First-principles data

Q: What does HSE06@PBE give for barium tin tetrafluoride in P4/nmm, no. 129 (+3% uniaxial strain along [110])?
A: The calculated band gap is 4.2 eV.

Q: What does PET-OMat-S (machine-learned potential) give for NiIn$_{2}$SnO$_{6}$ in P$\bar{6}$m2, no. 187 (remark: without LO-TO splitting)?
A: The highest zone-center phonon is 668 cm⁻¹.

Task: estimate the DFT-LDA result for Ru$_{2}$AlNi in P2/m, no. 10 (at 5 GPa).
Answer: calculated band gap 0.0 eV

Q: What does PET-OMat-S (machine-learned potential) give for GeSc$_{2}$Se$_{2}$Te$_{2}$ in I$\bar{4}$m2, no. 119?
A: The lowest optical phonon at the zone centre (negative if imaginary) is -88.24 cm⁻¹.

Task: estimate the r²SCAN result for vanadium mononitride in P6$_{3}$/mmc, no. 194.
Answer: elastic constant C33 827.9 GPa, elastic constant C44 297.4 GPa, Poisson's ratio (Hill average) 0.235, longitudinal speed of sound in a polycrystal 10.07 km/s, transverse speed of sound in a polycrystal 5.926 km/s and elastic Debye temperature 953.6 K
In experiments on VN (B1, Fm-3m), the Debye temperature is 420 K (calorimetric, computed per mole of metal atoms only, low-temperature specific heat). In experiments on VN (Fm-3m), the Poisson's ratio is 0.256 (film, VRH average of measured elastic constants).

Task: estimate the GGA-PBE result for wurtzite aluminium nitride in P6$_{3}$mc, no. 186 (at 3 GPa).
Answer: volume 10 Å³ per atom
In the lab, AlN (P63mc) at ambient pressure shows a volume of 10.43 Å³/atom (diffraction).

Q: What does GGA-PBE give for a sheet of TiPbPBr?
A: The magnetic moment is 0.1 μB per atom.

Q: What does r²SCAN give for Mg$_{5}$Ge$_{3}$H in I4/mcm, no. 140?
A: The density of states within about 0.4 eV of the Fermi level is 0.225 states/eV per atom.

Q: What does PBE+D3 give for PbGeC$_{2}$ in P$\bar{4}$m2, no. 115 (+2% uniaxial strain along [110])?
A: The lowest optical phonon at the zone centre (negative if imaginary) is 139.8 cm⁻¹.

Task: estimate the WC result for MnFeCoNi in Pmm2.
Answer: magnetic moment 0.9 μB per atom
As measured, MnFeCoNi (fcc, Fm-3m) has a saturation moment per atom of 0.19 μB (as-cast, not at 0 K).

Task: estimate the PET-OMat-S (machine-learned potential) result for HfTiVN$_{3}$ in I4mm, no. 107 (+1.2% biaxial strain in the (001) plane).
Answer: energy relative to the unstrained cell 5.509 meV/atom and mean in-plane stress, positive in tension 6.928 GPa

Task: estimate the rev-vdW-DF2 result for Ge$_{2}$Bi$_{2}$Te$_{5}$ in R3m, no. 160 (-1% uniaxial strain along [1-100]).
Answer: lattice constant a 4.259 Å, lattice constant c 54.12 Å, density 6.996 g/cm³, mean distance to the nearest neighbour 2.979 Å, shortest distance from Bi to its first shell of neighbours 3.046 Å and longest distance from Bi to its first shell of neighbours 3.288 Å
In experiments on unstrained Ge2Bi2Te5 (trigonal, P-3m1), the density is 7.17 g/cm³ (293 K, calculated from lattice parameters).

Task: estimate the GGA-PBE result for MnFe$_{2}$ in P$\bar{3}$m1, no. 164 (-1.5% biaxial strain in the (0001) plane).
Answer: lattice constant a 3.952 Å, lattice constant c 2.454 Å, density 8.338 g/cm³, mean distance to the nearest neighbour 2.423 Å, shortest distance from Mn to its first shell of neighbours 2.425 Å and longest distance from Mn to its first shell of neighbours 2.454 Å

Task: estimate the MACE-MPA-0+D3(BJ) (machine-learned potential) result for zinc metasilicate in R3m, no. 160.
Answer: shear modulus (Hill average) 38.42 GPa, Young's modulus (Hill average) 98.62 GPa, elastic constant C11 214.0 GPa, elastic constant C12 129.3 GPa, elastic constant C13 25.68 GPa and elastic constant C33 65.41 GPa

Task: estimate the DFT-LDA result for YAl5N6 in P-3m1 (on the lattice of YGa5N6).
Answer: calculated smallest direct gap 1.424 eV

Q: What does DFT-LDA give for SnSi$_{2}$O$_{6}$ in C222, no. 21 (at 12 GPa)?
A: The calculated smallest direct gap is 2.778 eV.

Task: estimate the PET-OMAD-S+D3(BJ) (machine-learned potential) result for nevskite (bismuth monoselenide) (+1.5% biaxial strain in the (0001) plane).
Answer: volume 28 Å³ per atom
Measurements on unstrained BiSe (Fm-3m) find a volume of 26.87 Å³/atom (diffraction).

Task: estimate the HSE06@PBE result for spinel germanium(IV) nitride.
Answer: calculated smallest direct gap 3.125 eV

Task: estimate the AM05 result for zinc-blende SiGe in F$\bar{4}$3m, no. 216 (+1.12% shear strain between [110] and [001]) (remark: without LO-TO splitting).
Answer: highest zone-center phonon 414 cm⁻¹
As measured, Si0.5Ge0.5 (diamond-type random alloy, Fd-3m) has a highest zone-centre phonon of 490 cm⁻¹ (film, 300 K, Raman scattering).

Task: estimate the GGA-PBEsol result for elpasolite Cs2NaScBr6 in Fm-3m.
Answer: volume 33 Å³ per atom

Q: What does GGA-PBE give for WMoCuAl5 in P4/mmm (-3% biaxial strain in the (110) plane)?
A: The lattice constant a is 3.741 Å, the lattice constant c is 8.043 Å, the density is 7.061 g/cm³, the mean distance to the nearest neighbour is 2.591 Å, the shortest distance from W to its first shell of neighbours is 2.591 Å and the longest distance from W to its first shell of neighbours is 2.698 Å.

Q: What does r²SCAN give for FeNi in P4/mmm, no. 123 (on the lattice of FePd)?
A: The magnetic moment is 1.9 μB per atom.
Experiment gives unstrained FeNi (alloy, Fm-3m) a saturation moment per atom of 1.64 μB (magnetic induction).

Q: What does GGA-PBE give for SiSn in I$\bar{4}$m2, no. 119?
A: The density of states within about 0.2 eV of the Fermi level is 0.415 states/eV per atom and the mean Fermi velocity is 12.19 10⁵ m/s.

Q: What does PBE+D3 give for CaGa2Se4 in I-4 (remark: doubtful: it includes the strain energy of another functional's geometry)?
A: The formation energy is -1.0 eV per atom.